Computed values

cubic vacancy-ordered double perovskite rubidium hexaiodotellurate / GGA-PBEsol / average volume per atom 42.4 Å³ per atom
Ga₄NiCo₂Y [R-3m, No. 166] / HSE / average volume per atom 14.9 Å³ per atom
ordered SnS₀.₄Se₀.₄Te₀.₂ [R3m, No. 160], (10-10) in-plane biaxial strain of +1.6% / HSE / average volume per atom 27.9 Å³ per atom
Ta₂Ge [I4/mmm, No. 139], constrained to the Ta₂Sn lattice / PBEsol+SOC / density of electronic states g(E) within roughly 0.2 eV on either side of the Fermi level 0.491 states/eV per atom / Fermi-surface average of vF 4.730 10⁵ m/s
IrLa₂Ba [R-3m, No. 166], (0001) in-plane biaxial strain of -1% / HSE / density of electronic states g(E) within roughly 0.2 eV on either side of the Fermi level 0.780 states/eV per atom / Fermi-surface average of vF 3.550 10⁵ m/s / total energy per atom referenced to zero strain 1.747 meV/atom / mean biaxial stress (tension positive) -0.648 GPa
ZrIrTe₄ [P2/m, No. 10] / rVV10 / formation energy -0.43 eV per atom
VCs₃Te₄ [I-43m, No. 217] / r²SCAN / harmonic average of the effective mass of holes over crystal directions 1.087 m_0 / single-crystal elastic constant C11 25.17 GPa / single-crystal elastic constant C12 3.49 GPa / single-crystal elastic constant C44 -3.45 GPa
AlB2-type MgB2 [P6/mmm] / vdW-DF3-opt2 / bulk modulus B0 150 GPa [lab value: bulk modulus = 151 GPa (X-ray powder diffraction in diamond anvil cell)]
ordered Hf₂.₅Zr₀.₅Se₄ [P1, No. 1], +1% [001] uniaxial strain / MVS / density of electronic states g(E) within roughly 0.4 eV on either side of the Fermi level 0.447 states/eV per atom
15R-zinc sulphide, sheared by +2.25% between the [1-100] and [11-20] axes / GGA-PBEsol / harmonic average of the effective mass of holes over crystal directions 0.442 m_0 / total energy per atom referenced to zero strain 1.023 meV/atom / τ_shear 0.752 GPa [lab value: unstrained ZnS (phase not stated): hole mass = 0.58 m_e (300 K, zincblende and wurtzite not distinguished)]
SnTeS₄ [P2/m, No. 10], sheared by +3% between the [100] and [010] axes / HSE06+D3 / calculated Eg^dir 1.691 eV / total energy per atom referenced to zero strain 0.351 meV/atom / τ_shear 0.151 GPa
Bi₂UO₆ [P-3m1, No. 164], (0001) in-plane biaxial strain of +2% / HSE / conduction-band effective mass 3.56 m_0
Ni₂Lu₂O₇ [Fd-3m, No. 227] / LDA+U / average volume per atom 9.8 Å³ per atom
PtCo₂ [Cmcm, No. 63] / HSE / calculated band gap 0.00 eV
BiBa₂AsO₂Te₃ [Cm, No. 8] / MACE-MPA-0 (machine-learned potential) / average volume per atom 30.5 Å³ per atom
Hg₄Au₃ [I4/mmm, No. 139] / GGA-PBEsol / formation energy 0.07 eV per atom
Hg6S5Se [P31m] / vdW-DF-cx (remark: doubtful: it includes the strain energy of another functional's geometry) / formation energy -0.42 eV per atom
AlCoRu₆ [Pm-3, No. 200] / GAM (remark: doubtful: it includes the strain energy of another functional's geometry) / formation energy 0.19 eV per atom
BaTa2S6 [C2/m], +1% biaxial strain in the (100) plane / HSE / unit cell dimension a 11.79 angstrom / lattice parameter b 4.762 angstrom / lattice constant c 9.497 angstrom / density 4.672 g/cm3 / average nearest-neighbor distance 2.412 angstrom / shortest center-to-vertex distance in the Ta coordination polyhedron 2.258 angstrom
V₂TaTiC₄ [C2/m, No. 12] / PET-OMat-S (machine-learned potential) / formation energy -0.62 eV per atom
Mg2C3 [Pnnm] / HSE / calculated band gap 2.46 eV
ordered FeSn₀.₅Si₀.₅ [P4/mmm, No. 123], constrained to the Fe₂GaSi lattice / GGA-PBEsol / elastic Debye temperature θD 572.5 K
AlAg₅Co [I4mm, No. 107] / PET-OMat-S (machine-learned potential) / Voigt–Reuss–Hill shear modulus 28.02 GPa / isotropic Young's modulus in the Voigt–Reuss–Hill (VRH) scheme 76.67 GPa / single-crystal elastic constant C11 142.0 GPa / single-crystal elastic constant C12 63.54 GPa / single-crystal elastic constant C13 88.83 GPa / single-crystal elastic constant C33 107.2 GPa
AuTa₄ [Fmmm, No. 69], (001) in-plane biaxial strain of -0.8% / MS-B86bl / density of electronic states g(E) within roughly 0.2 eV on either side of the Fermi level 0.981 states/eV per atom
SnCu₅Mg [P4/mmm, No. 123], constrained to the MgPt₅Sn lattice / r²SCAN / average nearest-neighbor distance 2.729 angstrom / mean distance between the Cu site and its first-shell neighbors 2.751 angstrom
Sn₂GeTeSe₃ [P1, No. 1], P1 chemical order, 46% hetero-pairs / BEEF-vdW / density of electronic states g(E) within roughly 0.4 eV on either side of the Fermi level 0.355 states/eV per atom
zirconium silicon telluride, isolated sheet / WC / calculated band gap 0.00 eV
AlB₆N₇ [R3, No. 146] / PET-OMat-S (machine-learned potential) / formation energy -1.20 eV per atom
laitakarite (Bi₄Se₃) [R-3m, No. 166], +2.4% [11-20] uniaxial strain / HSE06+D3(BJ) / average volume per atom 28.9 Å³ per atom [lab value: unstrained Bi4Se3 (R-3m): volume = 30.08 Å³/atom (diffraction)]
ZnAu₅Na [I-4m2, No. 119] / LDA (VWN) (remark: doubtful: the k-mesh, or the interpolation on it, may be too coarse) / density of electronic states g(E) within roughly 0.2 eV on either side of the Fermi level 0.202 states/eV per atom
Fe4As3PSe4 [P-1], P-1 order with 40% unlike pairs / MACE-MPA-0 (machine-learned potential) / average volume per atom 15.4 Å³ per atom
Al₃CoW₄ [Cm, No. 8] / r²SCAN / total magnetic moment per atom 0.25 μB/atom